Simulation summary

We ran vdW-DF-cx on LuPtCd2 (P4/mmm) (on the lattice of LuPtIn2) and found that its density of electronic states g(E) within roughly 0.2 eV on either side of the Fermi level is 0.579 states/eV per atom and its mean Fermi velocity ⟨v$_{F}$⟩ is 5.984 10⁵ m/s.

We ran vdW-DF-C09 on PbSiCSn (R3m) and found that its density of electronic states g(E) within roughly 0.2 eV on either side of the Fermi level is 0.361 states/eV per atom and its mean Fermi velocity ⟨v$_{F}$⟩ is 8.267 10⁵ m/s.

We ran r2SCAN on MgZnO2 (P3m1) and found that its calculated band gap is 2.31 eV. As measured, Mg0.5Zn0.5O (alloy) has a band gap of 4.5 eV (film, metastable solid solution).

When NbSi$_{2}$C$_{3}$ (I$\bar{4}$m2) (uniaxial strain ε = -2% along [001]) is calculated with PBEsol, the density of electronic states g(E) within roughly 0.2 eV on either side of the Fermi level is 0.405 states/eV per atom, the strain-induced change in total energy is 3.055 meV atom⁻¹ and the uniaxial normal stress (compression negative) is -3.882 GPa.

When full-Heusler ZrCo$_{2}$Sn is calculated with PBEsol, the magnetization M is 0.50 μB/atom. When it is measured, the saturation moment per atom is 0.45 μB (polycrystal, SQUID magnetometry).

We ran PBE on an ultrathin sheet of WCSe (strained +3% along both in-plane axes) (remark: doubtful: the gap is so narrow that the bands may be crossed or inverted) and found that its calculated band gap is 0.06 eV.

When AlGa3P4 (P-43m) (+2.4% biaxial strain in the (001) plane) is calculated with PBEsol, the ρ$_{calc}$ is 3.613 g/cm3, the average nearest-neighbour interatomic distance is 2.377 Å, the shortest P–X distance (X in the first shell) is 2.376 Å, the maximum first-shell P–neighbour separation r$_{max}$ is 2.380 Å and the out-of-plane strain ε$_{⊥}$ for the (001) orientation is -2.282 %.

When marcasite-type RuAs2 (Pnnm) is calculated with PBE, the lowest zone-centre optic mode frequency (negative when imaginary) is 125.5 cm-1.

When CdHgPCl (P3m1) is calculated with MACE-MPA-0 (machine-learned potential), the average volume per atom is 29.3 Å3/atom.

When AuMn (Pm$\bar{3}$m) is calculated with WC (remark: not the ground state), the elastic stiffness coefficient c$_{12}$ is 122.8 GPa, the elastic stiffness coefficient c$_{44}$ is 76.94 GPa, the maximum atom-resolved spin moment is 4.058 μ_B and the polycrystalline Poisson's ratio ν (Hill average) is 0.364. As measured, AuMn (phase not stated) has an ordered moment of 4.6 μB (for Mn, neutron diffraction).

We ran r2SCAN on CoNi$_{2}$Ag$_{3}$ (Cm) (remark: doubtful: it includes the strain energy of another functional's geometry) and found that its ΔH$_{f}$ is 0.38 eV per atom.

When ordered ScIn$_{0.5}$Al$_{0.5}$O$_{3}$ (R3) (biaxially strained by +2% in the (0001) plane, cell otherwise fixed) is calculated with PBEsol, the calculated band gap is 3.57 eV.